First-principles data

1. Sb (space group Im-3m), at p = 4 GPa: vdW-DF volume 28.0 Å³ per atom [measured: Sb (R-3m) at ambient pressure: volume 29.96 Å³/atom (4 K, diffraction)]